Computed values

Q: What does DFT-HSE06 give for CsRb₃Tl₂Ag₂Te₄ in #6?
A: The formation energy per atom is -0.73 eV atom⁻¹.

Q: What does DFT-PBEsol give for HfCo₃Al₂ in #123?
A: The compression modulus is 185 GPa.

Task: estimate the DFT-HSE06 result for ScZrSi₂P₂ in #99.
Answer: N(E) within ~0.2 eV of EF 0.349 states/eV per atom

Q: What does DFT-HSE06 give for Al3P2As in I-4m2 (at 3 GPa)?
A: The calculated Eg (direct) is 2.556 eV.

Q: What does PBEsol+D3(BJ) give for Cu₂Br₃Cl in #6 (on the lattice of Ag2Br3Cl)?
A: The N(E) within ~0.2 eV of EF is 0.692 states/eV per atom, the spin polarization near EF is -5.86 % and the largest local spin magnetic moment μ_spin is 0.391 Bohr magnetons.

Task: estimate the r2SCANh result for BaSrBiTaO₆ in #146.
Answer: calculated bandgap 3.69 eV

Task: estimate the DFT-HSE06 result for MgCd3O4 in P-43m (-1.5% uniaxial strain along [110]).
Answer: calculated bandgap 1.81 eV

Q: What does DFT-r2SCAN give for MgYPt₂Si₂ in #164?
A: The cell volume per atom is 17.5 Å3/atom.

Task: estimate the MACE-MPA-0 (machine-learned potential) result for Ca3Ti2O7 in I4/mmm.
Answer: formation energy per atom -3.22 eV atom⁻¹
In the lab, Ca3Ti2O7 (Cmc21) shows a formation enthalpy of -3950.5 kJ/mol (298 K).

Q: What does DFT-PBEsol give for Li2InScSe3S in P1?
A: The compression modulus is 34 GPa.

Q: What does DFT-r2SCAN give for Al₂GeO₅ in #63?
A: The calculated bandgap is 4.88 eV.

Task: estimate the DFT-HSE06 result for YRe₂Ga₂C in #123.
Answer: lowest ω_opt(Γ) (< 0 if imaginary) 87.74 cm⁻¹

Q: What does DFT-PBEsol give for δ-AuSn in P63/mmc?
A: The cell volume per atom is 22.5 Å3/atom.
In the lab, it shows a volume of 22.35 Å³/atom (diffraction).

Task: estimate the DFT-PBEsol result for NiAuAgIn in #119.
Answer: elastic stiffness coefficient c13 132.4 GPa, elastic stiffness coefficient c33 173.1 GPa, elastic stiffness coefficient c44 50.75 GPa, VRH Poisson's ratio 0.398, longitudinal wave velocity of the polycrystalline aggregate 3.834 km/s and transverse acoustic velocity vT in polycrystalline form 1.579 km/s

Task: estimate the DFT (LDA) result for Li₂SnGeBr₆ in #146.
Answer: calculated Eg (direct) 2.494 eV

Q: What does WC give for Mg₄RhAu in #123?
A: The formation energy per atom is -0.42 eV atom⁻¹.

Q: What does DFT-PBEsol give for RbCdInCl₆ in #149?
A: The εs is 6.6.

Q: What does DFT-PBEsol give for Y2Zn4Al3Ga in C222?
A: The N(E) within ~0.4 eV of EF is 0.264 states/eV per atom, the polycrystalline shear modulus in the Voigt-Reuss-Hill approximation is 56.33 GPa, the Young's modulus E in the Hill approximation is 139.6 GPa, the highest Gamma-point phonon wavenumber of the calculated cell is 329.8 cm⁻¹, the enthalpy of mixing ΔH_mix from the I4/mmm end members YZn₂Ga₂ and YZn₂Al₂ is -1.357 meV atom⁻¹ and the VRH Poisson's ratio is 0.239.

Task: estimate the PBEsol+DMFT result for La₂RuAgC in #123.
Answer: largest local d moment surviving at long times in the paramagnet 0.130 Bohr magnetons, largest instantaneous d-electron local moment 1.558 Bohr magnetons and quasiparticle mass enhancement 1/Z 1.077

Task: estimate the DFT-r2SCAN result for RuPt3 in Pm-3m.
Answer: N(E) within ~0.4 eV of EF 1.403 states/eV per atom, polycrystalline shear modulus in the Voigt-Reuss-Hill approximation 113.1 GPa, Young's modulus E in the Hill approximation 300.0 GPa, highest Gamma-point phonon wavenumber of the calculated cell 193.6 cm⁻¹, VRH Poisson's ratio 0.327 and longitudinal wave velocity of the polycrystalline aggregate 4.790 km/s

Task: estimate the HSE06+D3(BJ) result for H₂InBr₅ in #1.
Answer: formation energy per atom -0.74 eV atom⁻¹

Task: estimate the PET-OMat-S+D3(BJ) (machine-learned potential) result for Al₂SSeTe in #8.
Answer: cell volume per atom 25.6 Å3/atom

Q: What does DFT-PBEsol give for In₂Ga₂Al₃As₇ in #160 (remark: doubtful)?
A: The c-axis κ_lat at 300 K is 8.692 W/mK.

Task: estimate the SCAN+rVV10 result for ZrTe₂ in #166.
Answer: cell volume per atom 31.5 Å3/atom